Calculated properties

Within r²SCAN, GaO9Ta3 (Pmma, No. 51) is found to have a formation energy per atom of -2.81 eV/atom.

Within r²SCAN, Ga4InSb5 (Imm2, No. 44) is found to have a K0 of 51 GPa.

Mg2Te3Zn (Imm2, No. 44) was studied in HSE, where its computed direct gap Eg^dir equals 2.87 eV.

Ruddlesden–Popper Ca3Mn2O7 (Cmc21, No. 36) was studied in r²SCAN+U, where its cell volume per atom equals 11.1 Å³/atom. In the lab, it shows a volume of 11.10 Å³/atom (298 K, diffraction).

Within vdW-DF-cx, Rb2Te2 (Pbam, No. 55) is found to have a cell volume per atom of 38.0 Å³/atom.

Within AMSET without the carriers' screening of phonons (r²SCAN's bands fitted to HSE06's, with spin-orbit coupling), chalcopyrite As2GeZn (I-42d, No. 122) (temperature: 600, bands: hse06, carriers: electrons, doping: 19) is found to have an intrinsic electron–polar-phonon scattering rate at 600 K of 6.5 per ps and an n-type Seebeck coefficient S (10¹⁹ cm⁻³, 600 K, AMSET) of -121 μV K⁻¹.

Within r²SCAN, Cd2S3Zn (Imm2, No. 44) is found to have a net magnetic moment μ of 0.00 μB per atom.

Within r²SCAN+rVV10, rock-salt GaTe (Fm-3m) is found to have a net magnetic moment μ of 0.00 μB per atom.

Fe5Pd (Cmmm) was studied in r²SCAN, where its shear modulus equals 58 GPa and its Young's modulus equals 156 GPa.

a (001)-oriented Gd7Ir2Se2 surface (Imm2, No. 44) was studied in r²SCAN, where its surface energy σ equals 0.80 J/m².

Within r²SCAN, NbO7V2 (Pa-3, No. 205) is found to have a bandwidth of hyperbolic dispersion of 0.00 eV, a C* of 13, a lightness in CIE L*a*b* colour space of 36, an a* of -2, a CIE 1976 colour parameter b* of -13 and a lowest plasma energy Ep over electric-field directions of 1.77 eV.

As4Pr5S (I4/m, No. 87) was studied in r²SCAN, where its formation energy per atom equals -1.91 eV/atom.

Al3Mn (P63/mmc, No. 194) was studied in r²SCAN+rVV10, where its mass density equals 3.69 g cm⁻³, its formation energy with respect to competing phases equals 140 meV per atom, its atomization energy per atom equals 3.76 eV/atom and its N(EF) equals 0.32 per eV per atom. As measured, Al3Mn (phase not stated) has a density of 3.896 g/cm³ (X-ray).

Within r²SCAN, Ge3Si2Y3 (Fdd2, No. 43) is found to have a resistivity scaling figure of merit ρ0 × λ of 30.2 10⁻¹⁶ Ω m², a best-axis ρλ product of 20.5 10⁻¹⁶ Ω m², a ρλ along the worst axis of 46.2 10⁻¹⁶ Ω m² and a transport spin polarization (negative if minority spins dominate) of 0.00 %.

Within GGA-PBEsol, InN2Ti (R-3m, No. 166) is found to have a mass density of 7.15 g cm⁻³, a formation energy with respect to competing phases of 376 meV per atom and a N(EF) of 0.52 per eV per atom.

Within r²SCAN, MgO5Se2 (Pbcn, No. 60) is found to have a K0 of 64 GPa.

AgBO4Zn2 (I-42m, No. 121) was studied in r²SCANh, of the electrons alone, at long wavelengths, where its Δn equals 0.042 and its optical index n equals 2.002.

GeLi2O4Zn (Pc, No. 7) was studied in r²SCAN+rVV10, where its cell volume per atom equals 10.7 Å³/atom.

a (100)-oriented antiperovskite CSc3Tl surface was studied in r²SCAN, where its surface energy σ equals 1.59 J/m².

CdCuGaS3 (Cm, No. 8) was studied in r²SCAN+rVV10, where its mass density equals 4.64 g cm⁻³, its formation energy with respect to competing phases equals 27 meV per atom and its atomization energy per atom equals 3.66 eV/atom.

Within r²SCAN, Ba6O5 (C2/m) is found to have a shear modulus of 29 GPa and a Young's modulus of 73 GPa.

Within r²SCAN+rVV10, As2MnSr2 (Ibam, No. 72) (remark: without scattering by spins) is found to have a lattice thermal conductivity κa at 300 K from r2SCAN BTE calculations of 2.53 W/(m K), a κph(300 K) parallel to b from the Peierls–Boltzmann equation at the r²SCAN level of 2.24 W/(m K), a κL along c at 300 K (r2SCAN-BTE) of 3.73 W/(m K), a mean κ_lat at 300 K with no phonon–isotope scattering (r2SCAN phonon BTE) of 2.84 W/(m K) and a max. principal κL (300 K, BTE, r2SCAN) of 3.73 W/(m K).

Nb5Se8Sr (C2/m, No. 12) was studied in r²SCAN, where its K0 equals 85 GPa.

CdCu2O4 (I41/a, No. 88) was studied in AMSET without the carriers' screening of phonons (r²SCAN's bands fitted to HSE06's, with spin-orbit coupling), where its n-type carrier mobility at 600 K computed with AMSET equals 10 cm²/Vs, its maximum n-type power factor at 600 K (AMSET) equals 13.6 μW/(cm K²), its n-type Seebeck coefficient S (10¹⁹ cm⁻³, 600 K, AMSET) equals -459 μV K⁻¹, its ZT at optimal n-type doping (T = 600 K, assumed κL) equals 0.55, its second-best-axis μn at 600 K computed with AMSET equals 13 cm²/Vs and its intrinsic electron–polar-phonon scattering rate at 600 K equals 106.9 per ps.